RbNaZn2P2 (P-3m1, No. 164) / r²SCAN+rVV10 / directional harmonic mean hole mass ⟨1/mh*⟩⁻¹: 0.229 mₑ
Mo2Rh (I4/mmm, No. 139) / MACE-MPA-0 (machine-learned potential) / ΔEf: 0.0 eV atom⁻¹
rock-salt TiN (Fm-3m, No. 225) / r2SCAN / average volume per atom: 9 A^3/atom [observed: volume 9.49 Å³/atom (diffraction)]
ilmenite-type LiNbO3 (R-3, No. 148) / r2SCAN / average volume per atom: 11 A^3/atom [observed: volume 11.26 Å³/atom (diffraction)]
KLi5H4At2 (C222) / PET-MAD-S 1.6 (machine-learned potential) / ΔEf: -0.6 eV atom⁻¹
La2VAsO8 (I-4m2, No. 119) / PBEsol+U (remark: doubtful) / directional harmonic mean hole mass ⟨1/mh*⟩⁻¹: 3.663 mₑ
MgPbCdZnTe4 (P2/m, No. 10), using the MgPbCdSnTe4 cell parameters / HSE06 / calculated electronic band gap: 0.5 eV
BaMgN12 (F222, No. 22) / PBEsol / average electronic part of the relative permittivity: 3.206 / static refractive index n(0) averaged over directions: 1.790
AgGaS2 (Cc, No. 9) / PBEsol (remark: doubtful: it relaxed to a cell whose proportions differ from the given one's by over 8%; without LO-TO splitting) / highest-frequency Γ mode without LO–TO splitting: 351 1/cm [observed: AgGaS2 (I-42d): highest zone-centre phonon 368 cm⁻¹ (a transverse E mode)]
ZrTa5Pt2 (P-4m2, No. 115), using the TiTa5Pt2 cell parameters / PBEsol+SOC / density of states N(E) averaged over approximately EF ± 0.2 eV: 0.695 states/eV per atom
YHBrI (P6_3mc, No. 186), at 2 GPa / MACE-MPA-0+D3(BJ) (machine-learned potential) / average volume per atom: 23 A^3/atom
CsKAg2ZrS4 (P2, No. 3), ε_biax = +2.4% in the (010) plane / r2SCAN (remark: without LO-TO splitting) / highest-frequency Γ mode without LO–TO splitting: 368 1/cm
Be2ZnCdS4 (Pm, No. 6), using the Be2ZnCdSe4 cell parameters / r2SCAN / calculated direct gap Eg,dir: 2.496 eV
Ti2V2Ru (R-3m, No. 166) / r²SCAN+rVV10 / average volume per atom: 14 A^3/atom
HfCo2Cu (P4/mmm, No. 123) / r2SCAN / calculated electronic band gap: 0.0 eV
MgZn2Cd3Se3Te3 (Cm, No. 8) / PBEsol (remark: doubtful: the gap is so narrow that the bands may be inverted) / directional harmonic mean hole mass ⟨1/mh*⟩⁻¹: 0.149 mₑ
Na2CdSnS3Se (Cm, No. 8) / r2SCAN (remark: doubtful) / directional harmonic mean hole mass ⟨1/mh*⟩⁻¹: 1.557 mₑ
Sc2Ru4BCSi2 (Amm2, No. 38) / HSE06 / density of states N(E) averaged over approximately EF ± 0.2 eV: 0.228 states/eV per atom
Al2PSb (C2/m) / PBEsol / ΔEf: -0.2 eV atom⁻¹
Zn2Sn2As3Sb (C2, No. 5), ε_biax = -0.8% in the (001) plane / PBEsol / strain energy per atom: 1.035 meV per atom / average in-plane normal stress (+ tensile, − compressive): -0.791 GPa
HfSeH2 (Pmn2_1, No. 31) / PBEsol / incompressibility: 112 GPa
VW3 (Immm, No. 71) / SevenNet-0 (machine-learned potential) / lowest q = 0 optical phonon frequency ν_opt (minus sign if imaginary): 83.59 1/cm
Mo2Co3Pt (P-6m2) / EAM (force field) / elastic constant C44: 38.54 GPa / Poisson's ratio (Hill): 0.412 / longitudinal sound velocity vl (polycrystalline): 4.097 km s⁻¹ / vt (polycrystal): 1.587 km s⁻¹ / Debye temperature ΘD from the average sound velocity: 225.8 K
Cs2RbKH4 (P4/mmm, No. 123) / PBEsol / incompressibility: 11 GPa
sphalerite ZnTe, under uniaxial strain of +2.4% in the [110] direction / Stillinger-Weber (force field) / strain energy per atom: 3.001 meV per atom / uniaxial stress (tension positive): 1.482 GPa
Ca2SnGeTe4 (P2/m, No. 10) / LDA / vt (polycrystal): 2.340 km s⁻¹ / Debye temperature ΘD from the average sound velocity: 249.8 K
Al2GeSe (I-42d, No. 122), ε_biax = +3% in the (001) plane / EV93 / average electronic part of the relative permittivity: 9.786 / static refractive index n(0) averaged over directions: 3.128
BeZnGeSiAs4 (I-4, No. 82) / MACE-MPA-0 (machine-learned potential) / average volume per atom: 21 A^3/atom
Pb5CdS5Se (P3m1) / HISS+SOC / calculated electronic band gap: 0.7 eV
InGaAl3Sb5 (R3m) / LDA / average volume per atom: 29 A^3/atom
FeIr7 (Fm-3m, No. 225), at 10 GPa / r2SCAN (remark: not the ground state) / lowest q = 0 optical phonon frequency ν_opt (minus sign if imaginary): 94.11 1/cm
B3 ZnO, under uniaxial strain of -0.8% in the [110] direction / DD-RSH-CAM / calculated direct gap Eg,dir: 3.750 eV [observed: unstrained ZnO (zinc blende, F-43m): band gap 3.27 eV]